formula; symmetry; functional; result; expt.
ZrS₃; P2₁/m, no. 11; optB86b-vdW; formation energy -1.33 eV/atom; formation enthalpy = -619.8 kJ/mol (powder, assessed value from Chemical Thermodynamics of Zirconium)
cubic Laves phase Fe₂Lu; -; LAK; net magnetic moment 1.30 μB/atom; saturation moment per atom = 0.99 μB (C15)
delafossite GaCuO₂; R3̄m, no. 166; vdW-DF3-opt2; formation energy -1.46 eV/atom; -
NiPS₃; C2/m, no. 12; r2SCAN+D3; "lattice constant a 5.798 Å; lattice constant b 10.039 Å; lattice constant c 6.598 Å; cell angle β 106.94 degrees"; a = 5.81 Å (on the paper's own axes)